| Compound | Symmetry | Theory | Result | expt. |
|---|---|---|---|---|
| Ti4Cr2In5 | P2/m | r²SCAN | per-atom electron population of the occupied Ti(3d) states 2.9; occupied Ti 3d band center relative to the Fermi level -1.48 eV; per-atom electron population of the occupied Cr(3d) states 5.0; occupied Cr 3d band center relative to the Fermi level -1.96 eV; per-atom electron population of the occupied In(5s) states 1.1; occupied In 5s band center relative to the Fermi level -5.90 eV | - |
| HfMn6Ga2Sn4 | P6/mmm | r²SCAN | total DOS at the Fermi energy calculated with SOC 0.51 per eV per atom | - |
| cubic SrZrO3 | Pm-3m | r²SCAN | E_f -3.54 eV/atom | SrZrO3 (orthorhombic perovskite, Pnma): formation enthalpy = -1768 kJ/mol (powder, 298.15 K, emf third-law analysis combined with binary oxide data) |
| AcAg2Ge2 | I4/mmm | r²SCAN | mean atoms-in-molecules (AIM) charge on Ac 1.73 e; mean atoms-in-molecules (AIM) charge on Ag -0.29 e; mean atoms-in-molecules (AIM) charge on Ge -0.58 e | - |
| Ba3BiHf2O9 | P-3m1 | r²SCAN | Vzz at the Bi nucleus -1.12 ×10²¹ V/m²; asymmetry parameter η of the Bi EFG tensor 0.00; magnitude of CQ(Bi) 11.4 MHz; highest pure quadrupole resonance frequency of bismuth 1.90 MHz; Vzz at the Hf nucleus 1.01 ×10²¹ V/m²; asymmetry parameter η of the Hf EFG tensor 0.00 | - |
| C4H10CaN8O6 | P-1 | HSE | calculated bandgap 2.87 eV | - |
| La12Co6Zn | Im-3 | r²SCAN | first-neighbor distance r(Co–Co) 2.27 Å; shortest La–Co bond length 2.78 Å; shortest La–Zn bond length 3.69 Å | - |
| Cu4ZnAl3 | Pmma | r²SCAN | CIE 1976 lightness 87; a* -1; CIELAB b* -2; C* 2 | - |
| Cs2PaI5Br | I4mm | r2SCAN+rVV10 | conduction-band density-of-states effective mass 13 m_e; effective DOS Nc (T = 300 K) 1.2e+21 per cm³; energy difference from the first conduction band to the next with the same spin 0.00 eV; valence-band density-of-states effective mass 20 m_e; effective density of states for holes at room temperature 2.3e+21 per cm³; VB1–VB2 splitting in the spin channel of the VBM 1.50 eV | - |
| AgZn6Ga8 | R-3 | r²SCAN | E_f 0.09 eV/atom | - |
| K3TlCl6 | P2_1/c | r2SCAN+rVV10 | elastic constant C11 22.0 GPa; elastic constant C12 17.7 GPa; elastic constant C13 11.4 GPa; elastic constant C22 38.1 GPa; elastic constant C23 12.9 GPa; elastic constant C33 33.1 GPa | - |
| Mn2ZrTe4 | C2/m | HSE | calculated bandgap 0.10 eV | - |
| Ba2CuHfSe5 | Cmc2_1 | r2SCAN+rVV10 | total DOS at the Fermi energy calculated with SOC 0.40 per eV per atom | - |
| Mg2MnPd3 | C2/m | r²SCAN | Vzz at the Mn nucleus -1.45 ×10²¹ V/m²; asymmetry parameter η of the Mn EFG tensor 0.17; magnitude of CQ(Mn) 11.5 MHz; highest pure quadrupole resonance frequency of manganese 3.44 MHz | - |
| SrInSnH | P3m1 | r2SCAN+rVV10 | E_f -0.51 eV/atom | - |
| La2CoSnO6 | C2/m | r2SCAN+U shifted to the HSE06 gap | photon energy at which the direct absorption coefficient reaches 1 μm⁻¹ 4.81 eV; calculated blueshift of the absorption onset from the bandgap 0.60 eV; photon energy at which the direct absorption coefficient reaches 10 μm⁻¹ 5.36 eV; direct-transition absorption coefficient α(589 nm) 0.00 per μm; ideal solar cell efficiency for a 0.5 μm thick absorber with direct absorption only 0.0 % | - |
| FePd2Pt2 | I4/mmm | r²SCAN | total DOS at the Fermi energy calculated with SOC 0.85 per eV per atom | - |
| Nb4InC2Se | P-6m2 | r²SCAN | modulus of rigidity 98.3 GPa; Young's modulus E 248 GPa; Poisson's ratio ν 0.26; D_calc 8.00 g/cm3; bulk modulus B 172 GPa; universal anisotropy 0.23 | - |
| Ba2Zn3Ge | Fmmm | r²SCAN | bare Drude plasma energy 2.35 eV; lowest principal unscreened plasma frequency 1.82 eV; position of the lowest plasmon resonance 10.09 eV; −ε1/ε2 at 633 nm 0.44; αs (opaque sample) 47 %; T_lum (film thickness 10 nm) 45 % | - |
| Fe3Au2 | I4/mmm | r²SCAN | E_f 0.03 eV/atom | - |
| Sc4Co3Zn | P4/mmm | r²SCAN | modulus of rigidity 60.3 GPa; Young's modulus E 149 GPa; Poisson's ratio ν 0.23; D_calc 5.36 g/cm3; bulk modulus B 92.0 GPa; universal anisotropy 0.02 | - |
| Pr2NiZrO6 | P2_1/c | r2SCAN+U | mean Ni spin magnetic moment including the spin polarization it induces 2 μB | - |
| Rb2CeW3O12 | R-3m | HSE | calculated bandgap 3.33 eV | - |
| Zn2Ga8Al | C2/m | r²SCAN | mean Zn Bader volume 17.4 Å3; mean Ga Bader volume 19.9 Å3; mean Al Bader volume 10.5 Å3 | - |